DFT results

compound, symmetry, theory, result, experimental value
tetragonal AuI, P42/ncm, PBE+D3, unit cell dimension a 4.266 Å; lattice constant c 13.799 Å, "a = 4.355, c = 13.709 Å (295 K, synchrotron powder XRD)"
tetragonal AgHf, P4/nmm, HSEsol, unit cell dimension a 3.404 Å; lattice constant c 6.555 Å, -
hexagonal CdSe, -, r²SCAN, unit cell dimension a 4.342 Å; lattice constant c 7.076 Å, "a = 4.301, c = 7.015 Å (wurtzite, powder, 300 K, x-ray pair distribution function refinement)"
ThSi, Pnma, rev-vdW-DF2, unit cell dimension a 7.947 Å; b 4.124 Å; lattice constant c 5.882 Å, "a = 7.88, b = 4.15, c = 5.89 Å (diffraction, on the paper's own axes)"
tetragonal Pb2Pd, I4/mcm, PBE0, unit cell dimension a 6.859 Å; lattice constant c 5.985 Å, "a = 6.863, c = 5.84 Å (powder XRD)"
L21 AlTiCo2, -, vdW-DF-cx, unit cell dimension a 5.774 Å, a = 5.85 Å (L2_1)
calcite-type FeBO3, R-3c, BLYP, unit cell dimension a 4.695 Å; lattice constant c 14.853 Å, "a = 4.626, c = 14.493 Å (rhombohedral calcite structure, single crystal)"
LiBa4Ga5Se12, P-421c, vdW-DF-cx, unit cell dimension a 13.591 Å; lattice constant c 6.503 Å, "a = 13.591, c = 6.515 Å (93 K, diffraction)"